Calculated properties

Task: estimate the SevenNet-l3i5 (machine-learned potential) result for Mg4TiSiO8 [P3m1, No. 156].
Answer: volume 11.2 Å³ per atom

Task: estimate the rigid-ion Morse (force field) result for rutile TiO2 [P42/mnm].
Answer: volume 10.5 Å³ per atom
Measurements on it find a volume of 10.39 Å³/atom (300 K, diffraction).

Task: estimate the GGA-PBE result for ordered Sn0.25Ge0.75O2 [C2, No. 5].
Answer: volume 16.6 Å³ per atom

Task: estimate the SevenNet-l3i5 (machine-learned potential) result for PtCuGe2 [Pnnm].
Answer: volume 16.8 Å³ per atom

Task: estimate the PBE+D3(BJ) result for WTaS3Se [P3m1, No. 156].
Answer: volume 18.7 Å³ per atom

Task: estimate the PBE+D3(BJ) result for β-gallium monosulfide (+1% biaxial strain in the (0001) plane).
Answer: volume 22.1 Å³ per atom
When unstrained GaS (P63/mmc) is measured, the volume is 21.57 Å³/atom (diffraction).

Q: What does PBE+D3(BJ) give for ordered Hf0.5Zr0.5S2 [P-3m1, No. 164] (-3% uniaxial strain along [1-100])?
A: The volume is 21.2 Å³ per atom.

Q: What does GGA-PBEsol give for Suzuki phase Li6MgF8 (+1% biaxial strain in the (110) plane)?
A: The volume is 9.2 Å³ per atom.